Computed values

Within PET-OMAD-S+D3(BJ) (machine-learned potential), cadmium chloride [No. 166] is found to have a ΔE_f of -1.17 eV atom⁻¹. As measured, it has a formation enthalpy of -391.5 kJ/mol (C19, 298.15 K).

TiMoSi [No. 46] was studied in PET-MAD-S 1.6 (machine-learned potential), where its ΔE_f equals -0.60 eV atom⁻¹.

MoSeTe [No. 156] was studied in PET-OMAD-S (machine-learned potential) (remark: doubtful: it includes the strain energy of another functional's geometry), where its ΔE_f equals -0.46 eV atom⁻¹.

Al2In2P2AsSb [No. 25] was studied in PW91 (remark: doubtful: it includes the strain energy of another functional's geometry), where its ΔE_f equals -0.32 eV atom⁻¹.

Within PBEsol, rutile-type rhodium dioxide is found to have a ΔE_f of -0.89 eV atom⁻¹. Measurements on it find a formation enthalpy of -245 kJ/mol (extrapolated from measurements at 850 to 1,050 K, at 298 K, from a solid-state electrochemical cell's emf).

Sr2ZrTiO6 [No. 123] was studied in PBE, where its ΔE_f equals -3.20 eV atom⁻¹.

beta-Si3N4 [P63/m] was studied in SCAN (remark: doubtful: it includes the strain energy of another functional's geometry), where its ΔE_f equals -1.34 eV atom⁻¹. Measurements on it find a formation enthalpy of -828 kJ/mol (powder, 298.15 K, fluorine combustion calorimetry).

Within LDA, beta-lead(II) oxide [No. 57] (remark: doubtful: it includes the strain energy of another functional's geometry) is found to have a ΔE_f of -1.31 eV atom⁻¹. When it is measured, the formation enthalpy is -218.1 kJ/mol (massicot, 298.15 K).

Sn2Ge5Si [No. 156] was studied in r²SCAN, where its ΔE_f equals 0.08 eV atom⁻¹.

A nanosheet of alpha-tin monoxide (number of layers: 1) was studied in LDA, where its ΔE_f equals -1.40 eV atom⁻¹.

Ta3WMo2 [No. 38] was studied in MACE-MPA-0 (machine-learned potential), where its ΔE_f equals -0.09 eV atom⁻¹.

Within r2SCAN+rVV10, 1T-chromium ditelluride (remark: doubtful: it includes the strain energy of another functional's geometry) is found to have a ΔE_f of -0.36 eV atom⁻¹.

BiSbTe3 [No. 160] was studied in LDA+SOC (remark: doubtful: it includes the strain energy of another functional's geometry), where its ΔE_f equals -0.14 eV atom⁻¹.

Within PBE, K4P3 [No. 63] is found to have a ΔE_f of -0.40 eV atom⁻¹.

Within PBEsol, B6P5N [No. 8] is found to have a ΔE_f of -0.40 eV atom⁻¹.

rutile titanium dioxide was studied in SevenNet-0 (machine-learned potential), where its ΔE_f equals -3.06 eV atom⁻¹. As measured, it has a formation enthalpy of -944.6 kJ/mol (rutile, 298.15 K).